Calculated properties

* ordered Ge0.5Sn0.5Si2N4 (P1): SevenNet-l3i5 (machine-learned potential) elastic Debye temperature θ_D 716.3 K
* AuCu2Sn (P-6m2): PET-OMat-S (machine-learned potential) enthalpy of formation 0.05 eV per atom
* ordered Sc0.625Al0.375N (P-6m2): DFT (PBEsol) calculated bandgap 1.21 eV
* MoP (P-6m2): PET-OMat-S (machine-learned potential) enthalpy of formation -0.68 eV per atom
* Co4NiSi10 (I4/m), -0.75% biaxial strain in the (001) plane: DFT (PBEsol) volume 12.5 Å^3/atom
* molybdenum diboride (P6_3/mmc): rev-vdW-DF2 (remark: doubtful: it includes the strain energy of another functional's geometry) enthalpy of formation -0.35 eV per atom [experiment: MoB2 (hexagonal, P6/mmm): formation enthalpy = -96.3 kJ/mol (298 K)]
* FePdSi4 (R-3m), -2.25% biaxial strain in (0001), no Poisson relaxation: r2SCAN meta-GGA DOS within ~0.2 eV of E_F 0.278 states/eV per atom, strain energy per atom 18.76 meV/atom, mean biaxial stress (tension positive) -9.925 GPa
* MoSi (P213): DFT (PBE) enthalpy of formation -0.36 eV per atom
* Cd3Ga2SnO8 (Cm): DFT (PBE) enthalpy of formation -1.42 eV per atom
* VSi3 (Pm-3n), on the lattice of VGe3: DFT (PBEsol) DOS within ~0.2 eV of E_F 0.546 states/eV per atom, electron spin polarization in an energy window around E_F -53.30 %, largest atomic spin magnetic moment 1.263 Bohr magnetons
* ordered CrI0.5Br2.5, atomically thin sheet: r2SCAN+rVV10 (remark: doubtful) EA 4.65 eV
* In2B3N3P2 (Cm): r2SCAN meta-GGA average distance from the In site to the atoms in its nearest-neighbour shell 2.153 Å
* ordered SrHf0.5Ti0.5O3 (Pmm2): DFT (PBEsol) volume 12.9 Å^3/atom
* TbYAl4 (P6/mmm): MACE-MPA-0 (machine-learned potential) volume 20.9 Å^3/atom
* iron(II) sulfide, atomically thin sheet: r2SCAN meta-GGA work function φ 4.95 eV
* molybdenum mononitride (P6_3/mmc), ε_biax = +1.6% in the (0001) plane: DFT (PBEsol) strain perpendicular to the (0001) plane -0.881 %
* GeSi5 (I-4m2), at 2 GPa: PBE0@PBE calculated bandgap 1.65 eV
* LaAlInN3 (P3m1): PBE0@PBE calculated E_g (direct) 2.419 eV
* HfTi2Ta3N6 (Pmm2), uniaxially strained by +1.5% along [001]: AM05 DOS within ~0.4 eV of E_F 0.420 states/eV per atom
* Sr2PdO3 (Immm), uniaxially strained by +2% along [001]: WC volume 14.9 Å^3/atom [experiment: unstrained Sr2PdO3 (Immm): volume = 15.05 Å³/atom (diffraction)]
* ordered Mg0.4Cd0.6Te (R3m), +2% uniaxial deformation along [0001], cell otherwise fixed: DFT (PBEsol) CBM effective mass 0.09 m_e
* LaPbAlTiO6 (P4/nmm): MACE-MPA-0 (machine-learned potential) Voigt–Reuss–Hill shear modulus 100.8 GPa, E_Hill 255.7 GPa, highest Γ-point phonon frequency of the simulation cell 794.8 cm-1, ΔE relative to the F-43m configuration 14.56 meV/atom, isotropic Poisson ratio (VRH) 0.268, longitudinal acoustic velocity (polycrystalline average) 6.643 km/s
* WSiC2 (P3m1), +2.25% biaxial strain in the (0001) plane: DFT (PBEsol) DOS within ~0.2 eV of E_F 0.252 states/eV per atom, mean magnitude of the group velocity on the Fermi surface 4.652 10⁵ m/s, strain energy per atom 16.38 meV/atom, mean biaxial stress (tension positive) 9.912 GPa
* Chevrel-phase LiMo6Se8, ε_biax = -3% in the (0001) plane: DFT (PBE) DOS within ~0.4 eV of E_F 0.509 states/eV per atom